Calculated properties

Task: estimate the PET-OMAD-S (machine-learned potential) result for RbKAuAs (space group Ama2).
Answer: isotropic shear modulus μ (Hill approximation) 9.48 GPa, E_Hill 24.51 GPa, VRH Poisson's ratio 0.292, longitudinal sound speed in the polycrystalline material 2.438 km s⁻¹, polycrystalline shear wave velocity 1.321 km s⁻¹ and θD^el 140.8 K

Q: What does TASK give for ordered PbS₀.₅Se₀.₅ (space group C2/m) (remark: doubtful)?
A: The electron effective mass m* is 0.20 m0.

Q: What does MACE-MPA-0 (machine-learned potential) give for MgCdZn₂Te₄ (space group R3m) (remark: without LO-TO splitting)?
A: The maximum zone-center phonon frequency (no LO-TO splitting) is 252 1/cm.

Task: estimate the PET-OMat-S (machine-learned potential) result for MgPdTe (space group F-43m) (remark: without LO-TO splitting).
Answer: maximum zone-center phonon frequency (no LO-TO splitting) 186 1/cm

Q: What does PBEsol+D3 give for germanium tetrafluoride (space group I4̄3m) (under 6 GPa)?
A: The wavenumber of the lowest-lying optical phonon at the Brillouin zone centre (negative if imaginary) is 145.2 1/cm.

Task: estimate the HSE06 result for SC16 gallium arsenide (under uniaxial strain of +2% in the [001] direction).
Answer: cell volume per atom 21.4 A^3/atom
In experiments on unstrained GaAs (F-43m), the volume is 22.59 Å³/atom (diffraction).

Q: What does r2SCAN give for Y₂VAsO₈ (space group I4̄m2)?
A: The low-frequency dielectric constant is 10.2.

Task: estimate the HSE06 result for NiMoO₃ (space group R3̄) ((0001) in-plane biaxial strain of -2%) (remark: doubtful: the run may have ended in a false, metastable or unconverged electronic or spin state).
Answer: D(E) averaged from about 0.2 eV below to about 0.2 eV above EF 0.197 states/eV per atom, spin polarization near the Fermi level 99.22 % and highest spin magnetic moment among all atomic sites 1.640 μ_B